First-principles data

triclinic As2CdMg2O8 [P-1, triclinic] was studied in MN12-SX, where its computed bandgap energy equals 4.6 eV.

monoclinic As3HfLaPb [P21/m, monoclinic] was studied in DFT (PBEsol), where its N(E) within ~0.4 eV of E_F equals 0.379 states/eV per atom.

Within DFT (PBEsol), triclinic AlC4HfTa2 [P1, triclinic] (ordered P1 structure with 50% unlike-atom pairs) is found to have a N(E) within ~0.4 eV of E_F of 0.188 states/eV per atom and a relative energy E_rel (reference: C2/m ordering) of -1.614 meV atom⁻¹.

CrB-type BMn was studied in vdW-DF2, where its magnetic moment per atom equals 0.7 μB per atom. In the lab, it shows a saturation moment per atom of 0.77 μB (10 K, vibrating-sample magnetometry).

tetragonal ordered Mg0.5Cd0.5TlF3 [P4/mmm, tetragonal] (at a pressure of 6 GPa) was studied in DFT (PBEsol), where its V/N equals 14 Å3/atom.

monoclinic CCuNO [P21/m, monoclinic] (+1.5% (001) biaxial strain) was studied in evGW@r²SCAN, where its computed bandgap energy equals 5.7 eV.

C4H12CuN2O6 [C2/c] was studied in AM05+SOC, where its magnetic moment per atom equals 0.0 μB per atom.

Within DFT (PBEsol), tetragonal Hf8NiRu3 [P4/mmm, tetragonal] is found to have an elastic tensor component C33 of 217.2 GPa, an elastic tensor component C44 of 72.54 GPa, a Poisson's ratio (Hill) of 0.300, a longitudinal sound velocity v_l (polycrystalline) of 4.280 km s⁻¹, an aggregate shear-wave velocity V_S of 2.289 km s⁻¹ and a θ_D from elastic constants of 291.4 K.